Calculated properties

## BN [P63/mmc]
r2SCAN+rVV10 results
volume per atom: 9.5 Å^3/atom
measured: volume = 9.04 Å³/atom (diffraction)

## Hf3SiO8 [P-43m]
r²SCAN results
volume per atom: 10.4 Å^3/atom